Computed values

TeAsCl in P6_3mc (-2.4% uniaxial deformation along [1-100]) was studied in PET-MAD-S 1.6+D3(BJ) (machine-learned potential), where its elastic strain energy equals 2.741 meV atom⁻¹ and its σ (uniaxial, tension positive) equals -1.342 GPa.
Within DFT-LDA, InZn2 in C2/m (remark: doubtful) is found to have an average v_F of 15.10 10⁵ m/s.
Within hybrid DFT (HSE06), HgCdS2 in Cm (on the lattice of HgZnS2) (remark: doubtful: this method may have relaxed the cell to another structure than the given one) is found to have a computed bandgap of 1.40 eV.
Within evGW0@PBEsol, CsMgRhCl6 in P312 is found to have a computed bandgap of 4.45 eV.
Within DFT (r2SCAN), Ruddlesden-Popper Ba2ZrO4 in I4/mmm (pressure: 9 GPa) is found to have a unit-cell parameter a of 4.108 Å, a lattice parameter c of 13.17 Å, a mass per unit volume of 6.427 g/cc, a mean NN distance of 2.204 Å, a smallest first-neighbour distance of zirconium of 2.054 Å and a maximum distance from Zr to its first-shell neighbors of 2.099 Å. In the lab, Ba2ZrO4 (I4/mmm) at ambient pressure shows a = 4.205, c = 13.587 Å (diffraction).
Within hybrid DFT (HSE06), CsIrO2 in R-3m is found to have a computed direct gap E_g,dir of 3.359 eV.
InAl3P3As in P3m1 was studied in hybrid DFT (HSE06), where its computed bandgap equals 2.12 eV.
Al3P2As in I-4m2 (under biaxial strain of +1.5% in the (001) plane) was studied in DFT (r2SCAN), where its V/N equals 21.6 Å3/atom.
Within DFT (PBEsol), SrSbBiO6 in P312 is found to have a formation energy per atom of -1.74 eV/atom.
La3As2Bi in P-3m1 was studied in PBEsol+SOC, where its average DOS within approximately ±0.2 eV of the Fermi level equals 0.218 states/eV per atom.
Within DFT (PBEsol), K3Ag3As2 in R-3m is found to have a V/N of 26.8 Å3/atom. When it is measured, the volume is 27.64 Å³/atom (diffraction).
Within MS2, Ga5Al2SbAs6 in R3m (remark: doubtful: it includes the strain energy of another functional's geometry) is found to have a formation energy per atom of -0.37 eV/atom.
Cs2MnCl4Br2 in I4/mmm was studied in PBEsol+U (remark: doubtful: the gap is so narrow that the bands may be inverted), where its CBM effective mass equals 0.68 m_0.
Cd3HgTe4 in R3m was studied in SG4, where its V/N equals 34.3 Å3/atom.
Ir2PtZn4 in Cmmm was studied in DFT (PBEsol), where its resistivity ρ at 300 K equals 13.2 micro-ohm cm.
Within PET-OMat-S (machine-learned potential), HfV3C4 in Pmm2 (remark: without LO-TO splitting) is found to have a highest Γ-point phonon frequency of 675 cm⁻¹.